Calculations on PtY8Te4Se3 (No. 166) with r²SCAN+rVV10 yield a states at Fermi level with spin-orbit coupling of 0.28 per eV per atom.

Calculations on Tl3WI2Cl6 (P-1) with r²SCAN+U+rVV10 yield a calculated whole band gap of the insulating spin of 1.01 eV.

Calculations on Eu2AlTiO6 (P21/c) with r2SCAN meta-GGA yield a volume of 11 Å³ per atom.

Calculations on In6Y2La (No. 191) with r2SCAN meta-GGA yield a nearest neighbours (In–In) of 2.82 Å, a nearest neighbours (Y–In) of 3.40 Å and a nearest neighbours (La–In) of 3.43 Å.

With r²SCAN+rVV10, we obtain for GaCsCl3 (No. 2) a distance to the next valence band of 0.96 eV.

Calculations on In3Sb2 (No. 164) with r²SCAN+rVV10 yield a nearest neighbours (In–Sb) of 2.98 Å.

Calculations on C6H11NO (No. 15) with r²SCAN+rVV10 yield a volume of 8 Å³ per atom. In experiments on it, the volume is 8.73 Å³/atom (diffraction).

Calculations on C7H8BNO2 (No. 19) with r²SCAN+rVV10 yield an electron mass (along a) of 3.0 m_e, an electron mass (along b) of 16 m_e and an electron mass (along c) of 38 m_e.

With r²SCAN+rVV10, we obtain for K3CeTm3S8 (R-3m) a formation energy of -2.2 eV per atom.

With r²SCAN+rVV10, we obtain for Pu2AgS4 (No. 227) a nearest neighbours (Ag–S) of 2.61 Å and a nearest neighbours (Pu–S) of 2.73 Å.

Calculations on Bi2Ga2In (No. 127) with r²SCAN+rVV10 yield an elastic constant (C11) of 56.8 GPa, an elastic constant (C12) of 40.7 GPa, an elastic constant (C13) of 38.2 GPa, an elastic constant (C33) of 71.0 GPa, an elastic constant (C44) of 21.1 GPa and an elastic constant (C66) of 8.0 GPa.

Calculations on Cu9Mg2Sm (No. 194) with r2SCAN meta-GGA yield an interband ε2 (3 eV) of 8.3 and an interband ε2 (5 eV) of 5.9.